Computed values

Compound; Space group; System; lab value; Method; Volume [Å³/atom]
Cu2Sb-type MnAlGe; P4/nmm; at 20 GPa; MnAlGe (P4/nmm) at ambient pressure: volume 15.15 Å³/atom (diffraction); DFT (r2SCAN); 13
Sr2Au2SSeF2; P4mm; -; -; DFT (r2SCAN); 19
Y2ScRh3Ni6 intermetallic; C2/m; -; -; DFT (r2SCAN); 14
Pd2Cd3 intermetallic; P-3m1; -; -; optB88-vdW; 20
InGaTe3; Cmc21; +4.5% uniaxial strain along [100]; -; r2SCAN+D3(BJ); 33
AgZn2InSe4 (silver zinc indium selenide); I-42m; -; -; hybrid DFT (HSE06); 26
wurtzite zinc monosulfide; -; -1.2% axial strain in the [11-20] direction; unstrained ZnS (P63mc): volume 19.81 Å³/atom (diffraction); DFT (r2SCAN); 19
SiSn; P3m1; -; -; revTPSS; 27
RuCoAl intermetallic; Cmcm; -; -; r2SCAN+rVV10; 13
CaGa2SiP2N2; Fmm2; -; -; SevenNet-0 (machine-learned potential); 17
ZrNb2C2 (zirconium niobium carbide); Immm; -; -; PET-MAD-S 1.6 (machine-learned potential); 14
Ag2CuIn intermetallic; P4/mmm; -; -; SCAN; 17
ZnCdSe2 (zinc cadmium selenide); P-4m2; -; -; DFT (r2SCAN); 26
ZnLa2VO6 (zinc lanthanum vanadium oxide); R-3; -; -; hybrid DFT (HSE06); 12
LaLuSbTe; R3m; -; -; r2SCAN+SOC; 31
CsNa2Bi; Fm-3m; -; -; SCAN; 34
Mg3Sr3As4P2; P-62m; -; -; DFT (r2SCAN); 25
GeSiO4; Cmmm; (001) biaxial strain, ε = +2%; -; DFT (r2SCAN); 9
CaZnW2O8 (calcium zinc tungsten oxide); I-4; -; -; r2SCAN-L; 12
Cd3HgS2Se2; R3m; -; -; DFT (r2SCAN); 27
chalcopyrite CuBSe2; I-42d; (001) biaxial strain, ε = +0.5%; -; rVV10; 18
ScZrW4 intermetallic; F-43m; (111) biaxial strain, ε = -1.5%; -; PET-OMAD-S (machine-learned potential); 18
BeGeSb2; I-42d; -; -; TPSS; 26
YAlO3; R-3c; -; YAlO3 (P63/mmc): volume 12.34 Å³/atom (diffraction); r2SCAN+D3(BJ)-ATM; 10